Calculated properties

We ran LDA+U on CrNaS2 (P-3m1, No. 164) and found that its largest on-site spin moment is 2.958 μB. As measured, CrNaS2 (O3-type layered, rhombohedral, R-3m) has an ordered moment of 3 μB (for Cr, quoted experimental value).

We ran DFT-LDA on VCaS3 (P4mm, No. 99) (collinear AFM, moments changing sign from one (100) plane to the next) and found that its largest on-site spin moment is 0.000 μB.

When FeNaCs2F6 (Fm-3m, No. 225) is calculated with mBJ, the largest on-site spin moment is 4.272 μB.

When MgMn2Se4 (Fd-3m) (spins ferromagnetic) is calculated with GGA-PBE, the largest on-site spin moment is 2.095 μB.

We ran PBE+U on Al2Eu3P4 (C2/c, No. 15) and found that its largest on-site spin moment is 6.730 μB.

When V2CuO4 (P-1, No. 2) is calculated with PBE+U, the largest on-site spin moment is 1.850 μB.

When CrSBr (Pmmn, No. 59) is calculated with DFT-LDA, the largest on-site spin moment is 2.670 μB. When CrSBr (Pmmn) is measured, the ordered moment is 3.09 μB (orthorhombic FeOCl-type, for Cr, 1.8 K, neutron powder diffraction).

We ran HSE on WNiPb2O6 (Fm-3m, No. 225) (+2% strain along [001], no Poisson relaxation) and found that its largest on-site spin moment is 1.751 μB.

We ran GGA-PBEsol on NaLiCr2F8 (Immm) and found that its largest on-site spin moment is 2.315 μB.

When a 2D sheet of CuCl2 (+3% in-plane uniaxial strain perpendicular to the shortest lattice vector) is calculated with r²SCAN, the largest on-site spin moment is 0.543 μB.

When Ni2K4Cs2O5 (P4_2/mnm, No. 136) is calculated with r²SCAN, the largest on-site spin moment is 1.360 μB.

We ran SCAN on Fe2Co4InAl (R-3m) and found that its largest on-site spin moment is 2.940 μB.

When Cr3V9B8 (P2/m, No. 10) is calculated with GGA-PBE, the largest on-site spin moment is 0.000 μB.

We ran PBE+U on CrSc2CsF10 (Pmma, No. 51) and found that its largest on-site spin moment is 2.910 μB.

We ran GGA-PBE on Ga2Co6Mn3Ge (P-3m1, No. 164) (ε_[11-20] = -1.5%, uniaxial) and found that its largest on-site spin moment is 2.836 μB and its uniaxial stress (+ tensile, − compressive) is -3.729 GPa.

When CoLa2SiO6 (P4/mmm, No. 123) is calculated with HSEsol, the largest on-site spin moment is 0.944 μB.

We ran HSE on CoCd2MgO4 (P3m1, No. 156) (remark: not the ground state) and found that its largest on-site spin moment is 2.494 μB.

When CoTl2NaF6 (P-1, No. 2) is calculated with PBE+U, the largest on-site spin moment is 3.250 μB.

When Gd5LiTe8 (I-4, No. 82) is calculated with PBE+U, the largest on-site spin moment is 6.900 μB.

When Ru21V2B6 (Fm-3m, No. 225) is calculated with GGA-PBE, the largest on-site spin moment is 0.000 μB.

We ran r²SCANh on NiO (R-3m, No. 166) and found that its largest on-site spin moment is 1.625 μB. As measured, it has an ordered moment of 1.8 μB (NaCl type, rhombohedrally distorted, for Ni).

We ran HSE on ZrTi3CrN5 (I4mm, No. 107) (under biaxial strain of -2.4% in the (001) plane, other dimensions fixed) and found that its largest on-site spin moment is 2.134 μB.

We ran GGA-PBEsol on MnS (R-3m, No. 166) (under biaxial strain of +1.6% in the (0001) plane, other dimensions fixed) and found that its largest on-site spin moment is 4.090 μB, its E_strain is 4.426 meV/atom and its average in-plane stress (tensile positive) is 2.941 GPa. Experimentally, unstrained MnS (α, Fm-3m) has an ordered moment of 5 μB (for Mn, 4.2 K).

We ran PBE+U on Ni3K2CsF9 (R-3m, No. 166) and found that its largest on-site spin moment is 1.830 μB.

We ran HSE on MoVSSe3 (P3m1, No. 156) and found that its largest on-site spin moment is 1.254 μB.

When a 2D sheet of VCl3 is calculated with r²SCAN (remark: not the ground state), the largest on-site spin moment is 1.889 μB.

We ran GGA-PBEsol on TiSrLiH6 (F-43m, No. 216) (ε_[111] = -2%, uniaxial) and found that its largest on-site spin moment is 0.641 μB, its E_strain is 0.681 meV/atom and its uniaxial stress (+ tensile, − compressive) is -0.653 GPa.

When CrWSr2O6 (Fmmm, No. 69) is calculated with PBE+U, the largest on-site spin moment is 2.830 μB.

We ran r²SCAN on NiMn3Ge2O8 (Imma, No. 74) and found that its largest on-site spin moment is 4.530 μB.

When a sheet of TiCl3 is calculated with DFT-LDA, the largest on-site spin moment is 0.755 μB.

When Ti9MnO20 (C2/m) is calculated with r²SCAN, the largest on-site spin moment is 2.850 μB.

We ran GGA-PBE on ilmenite-type MnNiO3 (R-3) and found that its largest on-site spin moment is 2.360 μB. Experimentally, it has an ordered moment of 2.2 μB (for Mn, neutron diffraction).